Calculated properties

formula & symmetry & case & theory & remark & result & measured \\
\hline
Ti3Co3Si2Ge & P-6 & - & MS2 & - & net moment 0.11 μB per atom & - \\
HfTi$_2$VSi$_4$ & Pmmm & - & DFT-PBE & - & volume 15.0 Å³ per atom & - \\
Pt$_3$NiAl$_2$ & Pmma & - & DFT-PBE & - & net moment 0.00 μB per atom & - \\
Ga$_2$AlAs$_3$ & P3m1 & - & HSE06@PBE & - & calculated band gap 1.64 eV & - \\
Ga$_5$Al$_2$P$_2$As$_5$ & R3m & - & PET-MAD-S 1.6+D3(BJ) (machine-learned potential) & without LO-TO splitting & top optical phonon 413 cm⁻¹ & - \\
WMo & Ama2 & uniaxial strain ε = +1.2% along [010] & PET-OMat-S (machine-learned potential) & - & volume 16.3 Å³ per atom & - \\
L10 FeNi & P4/mmm & - & MEAM (force field) & - & energy relative to the CuPt type structure -54.57 meV/atom & - \\
InAlPAs & R3m & - & DFT-PBEsol & without LO-TO splitting & top optical phonon 378 cm⁻¹ & - \\
SnSi5Ge6 & Pmm2 & +1.5% uniaxial strain along [010] & SevenNet-0 (machine-learned potential) & - & volume 23.0 Å³ per atom & - \\
Sn$_4$S$_7$Se & R3m & - & DFT-PBEsol & - & volume 23.5 Å³ per atom & - \\
t-hafnium oxide & - & - & GW (G0W0 from LDA) & - & calculated band gap 6.44 eV & HfO2 (phase not stated): band gap 5.8 eV (approximate value) \\
Ti4AlN3 & P63/mmc & -1% biaxial strain in the (0001) plane & GFN1-xTB (tight binding) & - & energy relative to the unstrained cell 2.354 meV/atom; mean in-plane stress, positive in tension -3.845 GPa & - \\
B2 NiAl & Pm-3m & - & rev-vdW-DF2 & - & density of states within about 0.2 eV of the Fermi level 0.413 states/eV per atom; mean Fermi velocity 7.410 10⁵ m/s; shear modulus (Hill average) 70.17 GPa; Young's modulus (Hill average) 183.8 GPa; elastic constant C11 203.9 GPa; elastic constant C12 139.8 GPa & shear modulus 71.5 GPa (B2, 298 K), Young's modulus 188 GPa (polycrystal, 298 K), C11 204.6 GPa (single crystal), C12 135.4 GPa (single crystal) \\
RhCo$_3$ & Cmmm & - & MACE-MPA-0 (machine-learned potential) & without LO-TO splitting & top optical phonon 235 cm⁻¹ & - \\
Ag & Fm-3m & - & optB88-vdW & - & mean Fermi velocity 14.07 10⁵ m/s; shear modulus (Hill average) 25.80 GPa; Young's modulus (Hill average) 70.56 GPa; elastic constant C11 107.2 GPa; elastic constant C12 79.65 GPa; elastic constant C44 39.25 GPa & shear modulus 29 GPa (fcc), Young's modulus 75.8 GPa (298 K), C11 124 GPa (fcc, 298 K), C12 93.4 GPa (single crystal, 293 K), C44 46 GPa (fcc, single crystal) \\
PbBr$_4$ (lead tetrabromide) & P-43m & - & r²SCAN+D3(BJ) & - & volume 36.1 Å³ per atom & - \\
M'-type lutetium tantalate & - & uniaxial strain ε = +1% along [010] & DFT-r2SCAN & - & calculated smallest direct gap 4.911 eV & - \\
MgHgZn$_2$O$_4$ & P3m1 & - & MACE-MPA-0 (machine-learned potential) & - & elastic constant C44 5.39 GPa; Poisson's ratio (Hill average) 0.422; longitudinal speed of sound in a polycrystal 4.436 km/s; transverse speed of sound in a polycrystal 1.625 km/s; elastic Debye temperature 229.9 K & - \\
Si$_2$CN$_4$ & Aea2 & +2.4% (001) biaxial strain & HSE06@PBE & - & calculated band gap 5.74 eV & - \\
A15 Mo$_3$Os & Pm-3n & +1.2% (001) biaxial strain & DFT-PBEsol & - & density 12.95 g/cm³; mean distance to the nearest neighbour 2.549 Å; shortest distance from Os to its first shell of neighbours 2.752 Å; longest distance from Os to its first shell of neighbours 2.795 Å; strain normal to the (001) plane -0.808 % & unstrained Mo3Os (Pm-3n): density 13.1 g/cm³ (approximate) \\
Pb$_2$SbF & P4/mmm & with the lattice vectors of Ba$_2$SbF & RPBE & - & elastic constant C13 3.48 GPa; elastic constant C33 27.04 GPa; elastic constant C44 8.85 GPa; Poisson's ratio (Hill average) 0.263 & - \\
La$_2$RuInO$_6$ & Fm-3m & - & DFT (LDA) & doubtful & spin polarisation near the Fermi level -29.83 % & - \\
TaNb$_4$CN$_4$ & P3m1 & sheared by +6.75% between the [11-20] and [0001] axes & DFT-PBE & - & density of states within about 0.2 eV of the Fermi level 0.299 states/eV per atom; energy relative to the unstrained cell 28.44 meV/atom; shear stress 12.05 GPa & - \\
L12 PdPt$_3$ & - & - & DFT-r2SCAN & - & calculated band gap 0.00 eV & - \\
ZrRuSi & P-62m & +2% (11-20) biaxial strain & DFT-r2SCAN & - & strain normal to the (11-20) plane -1.493 % & - \\
MgZn$_3$O$_4$ & Pmm2 & -0.75% (001) biaxial strain & DFT-PBE & - & mean electron mass 0.20 electron masses & - \\
SrCaNb$_2$O$_6$ & Fm-3m & - & DFT-HSE06 & - & calculated band gap 0.00 eV & - \\
Pb2ZrHfO6 & P4mm & - & SevenNet-l3i5 (machine-learned potential) & - & energy of formation -2.49 eV per atom & - \\
orthorhombic ZnSiN2 & Pna21 & -3% uniaxial strain along [010] & CHGNet 0.3.0 (machine-learned potential) & - & volume 10.4 Å³ per atom & - \\
CoNi$_5$Al$_6$ & P2/m & -1.6% (001) biaxial strain & DFT-PBE & - & longest distance from Co to its first shell of neighbours 2.489 Å; strain normal to the (001) plane 2.016 % & - \\
MoNbN$_2$ & P-6m2 & - & DFT-PBEsol & - & density 8.880 g/cm³; mean distance to the nearest neighbour 2.165 Å; lattice constant a 2.933 Å; lattice constant c 5.445 Å; mean distance from the Mo site to its 6 nearest neighbours 2.157 Å & - \\
CsTe$_2$O$_6$ & R-3m & - & DFT-PBE & - & volume 16.4 Å³ per atom & volume 15.55 Å³/atom (298 K, diffraction) \\